Calculated properties

formula  space group  case  theory  remark  result  measured
HfO7Sr3Ti  I4mm  +2% biaxial strain in the (110) plane, other dimensions held  DFT-PBEsol  -  directionally averaged hole effective mass (harmonic mean) 1.439 m₀; strain energy per atom 10.63 meV atom⁻¹; average in-plane normal stress (+ tensile, − compressive) 6.237 GPa  -
HfN  P63/mmc  -  LDA (VWN)  -  average DOS within approximately ±0.2 eV of the Fermi level 0.378 states/eV per atom; average band velocity magnitude at EF 5.513 10⁵ m/s  -
Ta2O5  Cm  -  r²SCAN+rVV10  -  volume per atom 12.7 Å³/atom  Ta2O5 (Pmmm): volume = 12.73 Å³/atom (diffraction)
FeH6MgSn2  Amm2  -  DFT-PBE  -  net spin moment 0.15 μB per atom  -
wurtzite boron nitride  -  -  GW (G₀W₀@LDA)  -  theoretical band gap Eg 7.01 eV  BN (h-BN, P63/mmc): band gap = 6.1 eV
Cu4NiZn5  P4/mmm  +1.6% biaxial strain in the (001) plane  PET-OMat-S (machine-learned potential)  -  strain energy per atom 0.741 meV atom⁻¹; average in-plane normal stress (+ tensile, − compressive) 0.442 GPa  -
C6Si5Sn  R3  -  MACE-MPA-0 (machine-learned potential)  -  lowest optical-branch frequency at the BZ center (negative for an imaginary mode) 173.0 cm^-1  -
Hf2O12Si2SnZr  C2  -1% uniaxial strain along [010]  PET-OMAD-S (machine-learned potential)  -  volume per atom 20.2 Å³/atom  -
ordered Zn0.25Cd0.75Se  I-42m  -0.8% uniaxial strain along [110]  DFT (LDA)  -  theoretical minimum vertical band gap 0.601 eV  -
Mg2CrSO8  Amm2  -  HSE03  -  theoretical band gap Eg 3.51 eV  -
HfNbCN  C2  -  DFT-PBE  doubtful: it includes the strain energy of another functional's geometry  E_form -1.11 eV per atom  -
B2NP  P3m1  -  RPBE  -  directionally averaged hole effective mass (harmonic mean) 0.315 m₀  -
Al5IrNi2Ru2  P4mm  +0.75% biaxial strain in the (001) plane  DFT-PBEsol  -  volume per atom 12.8 Å³/atom  -
SiGe  R3m  -  DFT-PBE  -  E_form 0.02 eV per atom  -
hcp Hf  P63/mmc  -0.75% biaxial strain in the (10-10) plane  DFT-PBE  -  average DOS within approximately ±0.2 eV of the Fermi level 0.772 states/eV per atom; average band velocity magnitude at EF 4.025 10⁵ m/s; strain energy per atom 1.535 meV atom⁻¹; average in-plane normal stress (+ tensile, − compressive) -1.598 GPa  -
8H-carborundum  P63mc  +1.5% biaxial strain in the (0001) plane, other dimensions held  PBE+D3(BJ)  -  theoretical band gap Eg 1.98 eV  unstrained SiC (8H, P63mc): band gap = 2.86 eV (indirect, exciton gap)
CsSb2Se4  P-1  +3% biaxial strain in the (001) plane, other dimensions held  PBE+D3(BJ)  doubtful  electron band mass 0.53 m₀  -
Hf3ZrO8  P-4m2  at 12 GPa  DFT-PBEsol  -  theoretical minimum vertical band gap 4.344 eV  -
Se8Sn3Zr  R-3m  on the lattice of ZrSn3S8  DFT-PBEsol  -  C44 19.23 GPa  -
NaLiY2Te4  Cm  -  DFT (LDA)  -  electron band mass 0.41 m₀  -
ZrSnSSe3  -  sheet, +1.2% uniaxial strain along a shortest lattice vector  HSE03  doubtful: the run may have ended in a false, metastable or unconverged electronic or spin state  theoretical band gap Eg 0.00 eV  -
Ba3VAlO6  C2/c  -  PBE+U  -  highest spin magnetic moment among all atomic sites 1.860 Bohr magnetons  -
BiO2Rb  R-3m  -  PBE+D3(BJ)  -  E_form -1.32 eV per atom  -
zinc-blende MgSe  F-43m  -  DFT (r2SCAN)  -  E_form -1.47 eV per atom  MgSe (NaCl type (B1), Fm-3m): formation enthalpy = -272 kJ/mol (298 K)